First-principles data

AM05 predicts that stannite Cu2CdSnSe4 (space group I-42m) has a volume of 24.5 Å³ per atom. Measurements on it find a volume of 24.26 Å³/atom (diffraction).

r²SCAN gives Sn4ZnSe5 (space group I4) a volume of 26.7 Å³ per atom.

rev-vdW-DF2 gives Sn3Zr2SSe9 (space group P3m1) a volume of 25.5 Å³ per atom.

GGA-PBEsol predicts that Pt2NiAl3 (space group P-4m2) has a volume of 16.4 Å³ per atom.

PET-OMAD-S (machine-learned potential) predicts that Ag2Sn3 (space group P6_3/mmc) has a volume of 23.7 Å³ per atom.

rev-vdW-DF2 gives Ta5W3 (space group Im-3m) a volume of 17.1 Å³ per atom.

PET-OMat-S (machine-learned potential) predicts that MgWSe4 (space group P2/c) has a volume of 24.2 Å³ per atom.

EAM (force field) predicts that CoAg8 (space group I4/mmm) has a volume of 16.4 Å³ per atom.

r²SCAN gives Mg4VO5 (space group I4/m) (parallel (FM) spin order) a volume of 9.5 Å³ per atom.

r2SCAN+rVV10 predicts that B2 CoSi ((001)-plane biaxial strain: -4.5%) has a volume of 10.2 Å³ per atom.

DFT-LDA gives In4Te2SeS (space group R3m) a volume of 29.8 Å³ per atom.

DFT-LDA predicts that VPbO2 (space group R-3m) has a volume of 13.9 Å³ per atom.

HSE predicts that Cs2RbTaS2Se2 (space group P2) has a volume of 38.6 Å³ per atom.

DFT-LDA gives CdI2-type HfTe2 ((0001)-plane biaxial strain: -1.2%) a volume of 26.9 Å³ per atom.

r²SCAN predicts that RePdO4 (space group P2_1/c) has a volume of 11.1 Å³ per atom.

r²SCAN gives Sr4CdS5 (space group I4/m) a volume of 26.2 Å³ per atom.